With PBE+D3(BJ), we obtain for BiIn2SbTe6 [R3m] (-2% biaxial strain in the (001) plane) a volume of 31.0 Å³/atom.
As measured, unstrained Ba2ZnS3 (Pnma) has a volume of 26.74 Å³/atom (diffraction). Calculations on Ba2ZnS3 [Pnma, orthorhombic] (-1.5% isotropic strain within the (001) plane) with PET-OMat-S (machine-learned potential) yield a volume of 27.0 Å³/atom.
Calculations on ordered Ge0.5Si1.5C3 [R3m, rhombohedral] (under 8 GPa pressure) with rev-vdW-DF2 yield a volume of 9.5 Å³/atom.
Calculations on Y2CoZn4Pb4 [Pmm2, orthorhombic] (-1% isotropic strain within the (010) plane) with PBE yield a volume of 22.2 Å³/atom.
Calculations on Hf2TiVN4 [Cmmm, orthorhombic] (-1% isotropic strain within the (001) plane) with SCAN (remark: doubtful) yield a volume of 10.4 Å³/atom.
Calculations on Sn3S2Se4 [R3, rhombohedral] (under 1 GPa pressure) with PBE+D3(BJ) yield a volume of 23.8 Å³/atom.
With PBEsol, we obtain for Co3Pd [Imm2] (spins alternating (100) planes) a volume of 11.7 Å³/atom.
Calculations on TaNb5N6 [R32, rhombohedral] (under 3 GPa pressure) with BLYP yield a volume of 11.3 Å³/atom.
As measured, AgO (P21/c) has a volume of 13.33 Å³/atom (diffraction). With LDA, we obtain for monoclinic silver(II) oxide a volume of 12.7 Å³/atom.
Calculations on WAl4 [Cm, monoclinic] (+0.5% isotropic strain within the (010) plane) with PBE yield a volume of 16.3 Å³/atom.
With MACE-MPA-0 (machine-learned potential), we obtain for RuCuAl [P3m1, trigonal] (under 9 GPa pressure) a volume of 12.8 Å³/atom.
In experiments on unstrained SnO2 (P42/mnm), the volume is 11.91 Å³/atom (diffraction). Calculations on cassiterite (tin dioxide) (under uniaxial strain of +1.5% in the [100] direction) with PBEsol yield a volume of 12.2 Å³/atom.
With SevenNet-l3i5 (machine-learned potential), we obtain for InGa2As3 [P6_3mc, hexagonal] a volume of 25.8 Å³/atom.
With PET-OMAD-S+D3(BJ) (machine-learned potential), we obtain for ZrPtS4 [P2/m] (-0.75% biaxial strain in the (100) plane) a volume of 18.2 Å³/atom.
Calculations on Ga4Al2N3P3 [Cm] with MACE-MPA-0 (machine-learned potential) yield a volume of 15.6 Å³/atom.
With PBEsol, we obtain for Ga4NPAs2 [Fmm2, orthorhombic] a volume of 18.7 Å³/atom.
Experiment gives InSb (F-43m) a volume of 34.12 Å³/atom (diffraction). Calculations on wurtzite indium antimonide [P6_3mc, hexagonal] with SevenNet-l3i5 (machine-learned potential) yield a volume of 36.6 Å³/atom.
With PBE, we obtain for MnCoC2O6 [R-3, rhombohedral] (-1.5% isotropic strain within the (0001) plane) a volume of 9.9 Å³/atom.
With LDA, we obtain for Sc2Ge2Te5 [P-3m1] a volume of 27.1 Å³/atom.
Calculations on Al2NP [P-4m2, tetragonal] with r2SCAN yield a volume of 14.8 Å³/atom.
With PBEsol, we obtain for NiCoPtAl3 [P4mm, tetragonal] a volume of 12.4 Å³/atom.
Experimentally, Te (P3221) has a volume of 33.77 Å³/atom (diffraction). With r2SCAN, we obtain for trigonal tellurium [P3_221, trigonal] a volume of 36.1 Å³/atom.
With SevenNet-l3i5 (machine-learned potential), we obtain for SnSiGe [Cm, monoclinic] a volume of 25.9 Å³/atom.
With EAM (force field), we obtain for W2Mo3 [C2/m] a volume of 15.8 Å³/atom.
Calculations on SnHgSe2 [R-3m, rhombohedral] with r2SCAN yield a volume of 25.2 Å³/atom.
With PET-MAD-S 1.6 (machine-learned potential), we obtain for ordered W0.25Mo0.75N [P-3m1, trigonal] a volume of 10.0 Å³/atom.
Calculations on SrHgPBr [Pmm2, orthorhombic] (under uniaxial strain of -2% in the [010] direction) with revPBE+D3(BJ) yield a volume of 27.9 Å³/atom.
With PET-OMat-S (machine-learned potential), we obtain for tantalum phosphide [P-6m2, hexagonal] (-0.75% isotropic strain within the (11-20) plane) a volume of 15.8 Å³/atom.
Calculations on GST124 [I-4m2, tetragonal] with PET-OMAD-S (machine-learned potential) yield a volume of 30.6 Å³/atom.
With PET-OMat-S+D3(BJ) (machine-learned potential), we obtain for CaMgF4 [Cmc2_1, orthorhombic] a volume of 12.6 Å³/atom.
Calculations on Tl2CsScF6 [I4/m, tetragonal] (under 4 GPa pressure) with SevenNet-0 (machine-learned potential) yield a volume of 19.2 Å³/atom.
Calculations on RbKAs2F12 [P-1] (-0.8% biaxial strain in the (001) plane) with MACE-MPA-0 (machine-learned potential) yield a volume of 16.4 Å³/atom.